Experimentally, HfIr3 (Pm-3m) has a bulk modulus of 279 GPa (powder, high-pressure X-ray diffraction). At the PBE level, HfIr3 (space group Pm-3m) shows a bulk elastic modulus of 282 GPa. According to PBEsol, Au4Ag (space group C2/m) (+0.5% uniaxial strain along [010]) has a cell parameter a of 9.527 Å, a unit-cell edge length b of 2.901 Å, a c-axis lattice parameter of 7.038 Å, a mass density of 17.59 g/cm³, a mean nearest-neighbor separation of 2.862 Å and a shortest Au–X distance (X in the first shell) of 2.860 Å. At the AM05 level, Hf1 Pb3 Se9 Zr2 (space group P3m1) (remark: doubtful: it includes the strain energy of another functional's geometry) shows a ΔE_f of -0.86 eV per atom. At the PBE level, Al4 Pd4 Sr1 Zr1 (space group P4mm) shows a mass density of 6.287 g/cm³, a mean nearest-neighbor separation of 2.613 Å, a cell parameter a of 4.289 Å, a c-axis lattice parameter of 10.23 Å and a d_avg (Al site to first-shell neighbours) of 2.512 Å. At the GFN1-xTB (tight binding) level, Mo1 Nb1 S8 W2 (space group Imm2) (-3% axial strain in the [001] direction) (remark: doubtful: the average over energy may be far from the value at the Fermi level itself, and can even change the other way) shows a density of states within about 0.4 eV of the Fermi energy of 0.362 states/eV per atom. At the PBE level, O4 Ta1 Tl1 (space group Cmc21) ((001) biaxial strain, ε = -0.8%) shows a calculated bandgap energy of 0.95 eV. At the PBE level, Ge2 Mo1 Si2 W1 (space group Cm) (-3% biaxial strain parallel to (010), zero out-of-plane strain) shows a mean nearest-neighbor separation of 2.581 Å, a shortest Mo–X distance (X in the first shell) of 2.560 Å and a distance from Mo to its farthest first-shell neighbor of 2.684 Å. According to LDA, Al3 As1 P2 (space group P3m1) has a ΔE_f of -0.58 eV per atom. At the r2SCAN level, Fe1 Mg3 O8 Si2 (space group Pmc21) shows a volume of 10.4 Å³ per atom. According to vdW-DF-C09, CrTaO4 (space group I41md) (+2.4% biaxial strain in the (110) plane) has a net magnetization of 0.50 μB per atom. Measurements on unstrained AlN (wurtzite, P63mc) find a band gap of 6.2 eV (298 K). According to HSE06, wurtzite aluminum nitride (space group P63mc) (using the GaN cell parameters) has a calculated min. direct gap of 4.966 eV. At the rev-vdW-DF2 level, Al3 La1 Pt1 (space group I4mm) shows a calculated bandgap energy of 0.00 eV. At the SevenNet-0 (machine-learned potential) level, Ge1 Ni3 Pt3 Si5 (space group Pm) ([010], [001] shear strain component = +2.4%) shows a strain energy per atom of -0.655 meV atom⁻¹ and a shear stress σ_s of -0.379 GPa. At the PBEsol level, yttrium orthoaluminate (space group R-3c) ((0001) biaxial strain, ε = +0.5%) shows a strain energy per atom of 0.673 meV atom⁻¹ and an avg. in-plane stress (+ = tension) of 2.455 GPa. At the PBE level, Al1 Ga4 In2 Sc1 Se12 (space group P1) ((010) biaxial strain, ε = +0.75%) shows a calculated min. direct gap of 0.873 eV. At the LDA level, K1 O2 S1 Sb1 (space group P4mm) (remark: doubtful) shows a density of states within about 0.2 eV of the Fermi energy of 0.318 states/eV per atom.